First-principles data

compound  space group  theory  volume [Å³ per atom]  experimental value
NdHO  P6̄2m  r2SCAN  12  -
GdMn₂PN  Cmcm  r2SCAN  14  -
hexagonal diamond Sn  P63/mmc  r2SCAN  35  Sn (I41/amd): volume 27.05 Å³/atom (diffraction)
Nb3Tl  Pm-3n  r2SCAN  19  volume 18.58 Å³/atom (diffraction)
TlHgF3  Pnma  r2SCAN  18  -
Cs₂MnCl₄  I4/mmm  r2SCAN+U  32  -
LiBF₄  C222₁  r2SCAN  13  LiBF4 (P3121): volume 12.67 Å³/atom (200 K, diffraction)
K₃MoAsF₅  P1̄  r2SCAN+U  20  -
RbFeCl₄  R3  r2SCAN+U+rVV10  26  RbFeCl4 (Pnma): volume 31.08 Å³/atom (293 K, diffraction)
Ni₆BeP₂  P6̄2m  r2SCAN  10  -
ThRh₂Zn₂  I4/mmm  PBE  18  -
V₄C₂N  P6₃/mmc  r2SCAN  10  -
S₂O₃Cl₄  P1̄  r2SCAN+D4  21  -
KNiCl₃  Imma  r2SCANh  22  KNiCl3 (P63cm): volume 23.80 Å³/atom (diffraction)
Ba₃FeTe₅  P6̄2m  r2SCAN+rVV10  33  -
Li₂AuAs  C2/c  HSEsol  19  -